Simulation summary

PaNaO3 (Pm-3m) by HSE -> calculated least direct gap 4.69 eV, calculated band gap with spin-orbit coupling 4.09 eV
InAsTe3 (Cmc2_1) by HSE -> calculated least direct gap 0.89 eV, calculated band gap with spin-orbit coupling 0.52 eV
Ag2PbGeS4 (Ama2) by HSE -> calculated least direct gap 2.30 eV, calculated band gap with spin-orbit coupling 1.81 eV [lab value: band gap 1.82 eV (absorption onset)]
NaCaAlSi2O7 (Cmm2) by HSE -> calculated least direct gap 6.78 eV